At the optB88-vdW level, substitutional selenium on the oxygen site (Se_{O}) (site 5 of 5) in B-type Y2O3 (on 1 of 18 sublattice sites) shows a calculated largest energy gap near the Fermi level of 3.519 eV and a calculated energy gap between occupied and unoccupied states of 3.519 eV. Measurements on undoped Y2O3 (cubic, Ia-3) find a band gap of 5.6 eV. At the MN15-L level, MgTl2ZnF6 [P4/mmm] shows a calculated largest energy gap near the Fermi level of 4.137 eV and a calculated energy gap between occupied and unoccupied states of 4.137 eV. At the HISS level, neutral selenium on the sulfur site (Se_{S}) in orthorhombic NbMoSSe3 [Pmm2] (24 atoms per supercell) shows a density of electronic states g(E) within roughly 0.4 eV on either side of the Fermi level of 0.248 states/eV per atom. According to PBEsol+SOC, Co substituting for Al in chalcopyrite AgAlSe2 [I-42d] (1 in 8) (remark: doubtful: the moment doesn't fit the electron count, so bands are partly filled on this k-mesh) has a total magnetization of the cell of 3.882 μB, a maximum atom-resolved spin moment of 2.257 μB and a largest magnitude of the atomic orbital moment μL of 0.151 μB. According to r2SCAN, Si substituting for Bi in ScBi2AlO6 [P21/c] (1 in 8) (remark: doubtful: differences from other cells or methods may come from unequal k-meshes, smearings or other settings) has a maximum atom-resolved spin moment of 0.173 μB. According to r2SCAN, the (110) surface of Pt [I4/mmm] (7.1 Å film) has a work function φ of 5.75 eV. Experimentally, Pt (Fm-3m) has a work function of 5.4 eV ((110) face). According to PBEsol, substitutional arsenic on the selenium site (As_{Se}) in tetragonal NpSbSe [P4/nmm] (on 1 of 8 sublattice sites) has a lattice constant a of 4.101 Å, a cell length c of 8.415 Å, a mean dopant–neighbour distance over the 5 closest atoms of 2.910 Å and a volume change per atom of -0.450 %. According to r2SCAN, the (10-10) hexagonal YCu3Ga2 surface [P63/mmc] (d_slab = 10.6 Å) has an average nearest-neighbor distance ⟨dNN⟩ of 2.502 Å, a z_max − z_min of the slab's atomic positions of 9.452 Å and a minimum nearest-neighbour distance of 2.317 Å. According to PBEsol, Sc6FeRu8Sn3 [P-31m] (far pair) (remark: doubtful) has a pair interaction energy (negative = attractive) of 0.066 eV. According to PBEsol, cubic TiCrMnAl [F-43m] has a magnetization M of 0.93 μ_B/atom. According to r2SCAN+D3(BJ)-ATM, the (010) α-Rb2Te surface (d_slab = 5.5 Å) has an EA of 0.96 eV. Measurements on Rb2Te (phase not stated) find an electron affinity of 0.5 eV. At the revTPSS level, a neutral hafnium-site vacancy (V_{Hf}) (site 2 of 2) in tetragonal Hf3Si [I4/mmm] (36 atoms per supercell) shows a density of electronic states g(E) within roughly 0.4 eV on either side of the Fermi level of 0.856 states/eV per atom.